Calculated properties

[r2SCAN+D3(BJ)] alpha-CF4 (C2/c), at 1 GPa: volume = 11.5 Å³/atom; vs experiment: CF4 (C2/c) at ambient pressure: volume 13.28 Å³/atom (diffraction)